zincblende Sn₀.₅Ge₀.₅ by PBEsol (remark: without LO-TO splitting) → highest Γ-point phonon frequency 228 cm^-1
tetragonal ZrNbO₄ (P4/mmm, #123) by PBEsol → formation enthalpy -2.93 eV per atom
Cu (Fm-3m) by PBE → incompressibility 142 GPa; vs observed: bulk modulus = 137.1 GPa (300 K, ultrasonic pulse-echo)
monoclinic ordered Hf₀.₅Ti₀.₅N (C2/m, #12), biaxial ε∥ = +0.8%, (001) plane by r2SCAN+rVV10 → electronic density of states near the Fermi level (within about 0.2 eV) 0.401 states/eV per atom
PtZrTiS₆, two-dimensional crystal, +0.75% in-plane biaxial strain by PBE+SOC → E_vac − E_VBM 6.19 eV
rhombohedral ZnSnS₃ (R3c, #161) by PBE+D3(BJ) → relative energy E_rel (reference: P3m1 structure) 6.16 meV/atom
ordered SnS₀.₅Se₁.₅, two-dimensional crystal by rSCAN (remark: doubtful) → E_vac − E_VBM 6.55 eV
monoclinic LaYCu₂O₄ (C2/m, #12) by SevenNet-0 (machine-learned potential) → G_Hill 25.58 GPa, aggregate Young's modulus Y (VRH) 70.92 GPa, polycrystalline Poisson's ratio ν (Hill average) 0.386, vL (polycrystal) 5.198 km/s, speed of sound (shear waves, polycrystal) 2.238 km/s, Debye temperature ΘD from the average sound velocity 292.6 K